Simulation summary

Q: What does LDA give for a sheet of NaGaSSe (on the lattice of InGaSSe) (remark: doubtful)?
A: The vacuum work function is 7.63 eV.

Q: What does PET-OMAD-S+D3(BJ) (machine-learned potential) give for Hg3SeTe2 [P3m1, No. 156]?
A: The volume is 31.5 Å^3/atom.

Q: What does MACE-MPA-0 (machine-learned potential) give for K2SnI6 [P4/mnc, No. 128]?
A: The formation energy per atom is -1.01 eV/atom.

Task: estimate the PBE+D4 result for Mg3ZnO4 [P3m1, No. 156] (+1.5% isotropic strain within the (11-20) plane).
Answer: theoretical min. direct gap 2.118 eV

Task: estimate the EAM (force field) result for eta2-AlCu [C2/m] (+2.4% biaxial strain in the (100) plane).
Answer: volume 13.7 Å^3/atom
In the lab, unstrained AlCu (C2/m) shows a volume of 14.03 Å³/atom (diffraction).

Task: estimate the GFN1-xTB (tight binding) result for SnGe3 [P63mc] (-3% uniaxial strain along [0001]).
Answer: volume 25.8 Å^3/atom

Q: What does SCAN give for HfWO4 [P4/mmm, No. 123]?
A: The mean density of states in a window of roughly ±0.2 eV centred on EF is 0.621 states/eV per atom.

Task: estimate the PW91 result for Cs2PtAuO6 [Fm-3m, No. 225].
Answer: formation energy per atom -0.49 eV/atom

Task: estimate the r2SCAN result for Na3ScF2Br4 [I4/mmm, No. 139].
Answer: volume 35.0 Å^3/atom

Task: estimate the LDA result for wurtzite indium(III) arsenide (+0.75% [1-100]/[11-20] shear strain).
Answer: average distance from each atom to its closest neighbor 2.610 Å, shortest As–neighbor distance in the first coordination shell 2.610 Å and maximum first-shell As–neighbour separation r_max 2.619 Å

Task: estimate the PBE result for FePtNi [P3m1, No. 156] (-1.5% isotropic strain within the (0001) plane).
Answer: mean density of states in a window of roughly ±0.2 eV centred on EF 0.835 states/eV per atom, mean magnitude of the group velocity on the Fermi surface 4.155 10⁵ m/s, spin polarization ratio near the Fermi energy -57.30 %, max. atomic spin moment ms 2.796 μB, strain energy Es 7.899 meV atom⁻¹ and average in-plane normal stress (+ tensile, − compressive) -6.743 GPa

Task: estimate the PET-OMat-S (machine-learned potential) result for Zr4VN5 [R-3m, No. 166] (remark: without LO-TO splitting).
Answer: ω_max(Γ) 521 cm^-1

Q: What does PET-OMat-S (machine-learned potential) give for ScAlN2 [P4/mmm, No. 123]?
A: The volume is 10.2 Å^3/atom.

Q: What does TPSS give for ZrTi3O8 [Pmmm]?
A: The directional harmonic mean hole mass ⟨1/mh*⟩⁻¹ is 2.213 mₑ.

Q: What does PBE+D3(BJ) give for zinc-blende aluminium arsenide?
A: The volume is 22.8 Å^3/atom.
When it is measured, the volume is 22.67 Å³/atom (diffraction).

Q: What does PBE give for AgAl [R-3m, No. 166] ([0001] axis strained by +2.4%, remaining dimensions unchanged)?
A: The average distance from each atom to its closest neighbor is 2.852 Å, the shortest Ag–neighbor distance in the first coordination shell is 2.852 Å and the maximum first-shell Ag–neighbour separation r_max is 2.966 Å.